Task: estimate the DFT (LDA) result for RuLu2Ca (P4/mmm) (same cell size and shape as CaY2Ru) (remark: doubtful).
Answer: mean Fermi velocity 2.845 10⁵ m/s

Task: estimate the optPBE-vdW result for CdHg3Se2Te2 (R3m).
Answer: calculated band gap 0.0 eV

Q: What does DFT (r2SCAN) give for ZnLiRbO2 (P3m1)?
A: The volume is 13 Å³ per atom.

Task: estimate the DFT (r2SCAN) result for IrLa6O12 (R-3) (+2.4% uniaxial strain parallel to [0001]).
Answer: largest spin moment on one atom 1.401 μB, energy relative to the unstrained cell 4.182 meV/atom and uniaxial stress, positive in tension 3.364 GPa

Q: What does MN12-SX give for beta-SrCN2 (R-3m) (+3.6% shear strain between [11-20] and [0001])?
A: The calculated band gap is 3.6 eV.

Q: What does DFT (LDA) give for BAlN2 (R3m)?
A: The hole mass (harmonic mean over directions) is 0.896 m_e.

Task: estimate the DFT (r2SCAN) result for TiMo2VSi4 (Pmm2).
Answer: calculated band gap 0.0 eV

Q: What does SCAN give for PdIn (Pm-3m)?
A: The density of states within about 0.4 eV of the Fermi level is 0.317 states/eV per atom.

Q: What does BLYP give for InAuSc2 (P4/mmm) (0.5 GPa)?
A: The volume is 22 Å³ per atom.

Task: estimate the PET-OMat-S+D3(BJ) (machine-learned potential) result for Sr2SbBr (R-3m).
Answer: volume 36 Å³ per atom

Task: estimate the DFT (r2SCAN) result for CdCu4Sc (F-43m) (ε_biax = +1.2% in the (110) plane) (remark: without LO-TO splitting).
Answer: highest zone-center phonon 295 cm⁻¹

Q: What does DFT (PBEsol) give for InK2F5 (P4/mmm)?
A: The lowest optical phonon at the zone centre (negative if imaginary) is -74.78 cm⁻¹, the mean electronic relative permittivity is 1.948, the long-wavelength refractive index (mean over directions) is 1.396 and the birefringence (extraordinary less ordinary index) is 0.033.

Task: estimate the PET-OMat-S+D3(BJ) (machine-learned potential) result for PtSn2S3Se3 (P3m1) ([0001] axis strained by +2.4%, remaining dimensions unchanged).
Answer: energy relative to the unstrained cell 1.346 meV/atom and uniaxial stress, positive in tension 0.722 GPa

Task: estimate the DFT (PBEsol) result for Cs4Au2PBi (Amm2).
Answer: volume 38 Å³ per atom

Q: What does DFT (PBEsol) give for Mg2GeO4 (Fd-3m) (at 3 GPa)?
A: The lowest optical phonon at the zone centre (negative if imaginary) is 207.8 cm⁻¹, the mean lattice thermal conductivity at 300 K is 37.50 W/(m K) and the mean lattice thermal conductivity at 300 K with a single isotope of each element is 39.30 W/(m K).

Task: estimate the hybrid DFT (HSE06) result for Al3GaN2P2 (P3m1) ((0001) in-plane biaxial strain of +4.5%, no out-of-plane cell relaxation).
Answer: calculated band gap 0.3 eV

Q: What does BEEF-vdW give for BaMg4La (F-43m)?
A: The volume is 31 Å³ per atom.

Task: estimate the DFT (r2SCAN) result for BCT-zinc monoxide (+2.4% uniaxial strain parallel to [001]).
Answer: lattice constant a 5.463 Å, lattice constant c 3.330 Å, density 5.439 g/cm³, mean distance to the nearest neighbour 1.948 Å, shortest distance from Zn to its first shell of neighbours 1.948 Å and longest distance from Zn to its first shell of neighbours 2.017 Å
Experiment gives unstrained ZnO (hexagonal, P63mc) a density of 5.7 g/cm³ (293 K).

Task: estimate the M08-SO result for Ag2ZrCl6 (R-3).
Answer: calculated band gap 6.9 eV

Task: estimate the PET-OMat-S (machine-learned potential) result for monoclinic Ga2S3 (Cc) (remark: without LO-TO splitting).
Answer: highest zone-center phonon 387 cm⁻¹
As measured, it has a highest zone-centre phonon of 411 cm⁻¹ (powder, infrared spectroscopy).

Task: estimate the hybrid DFT (HSE06) result for In5Al2As4P3 (R3m) (+6.75% shear strain between [1-100] and [0001]).
Answer: calculated band gap 1.0 eV

Q: What does PET-OMAD-S (machine-learned potential) give for indium orthoarsenate (Cmcm)?
A: The bulk modulus is 78 GPa.

Q: What does DFT (r2SCAN) give for MgAg3 (Pmmm)?
A: The lattice constant a is 3.090 Å, the lattice constant b is 3.899 Å, the lattice constant c is 5.846 Å, the density is 8.204 g/cm³ and the mean distance to the nearest neighbour is 2.885 Å.

Q: What does PET-OMat-S (machine-learned potential) give for TaCu2In (Fm-3m) (+1% biaxial strain in the (110) plane)?
A: The volume is 16 Å³ per atom.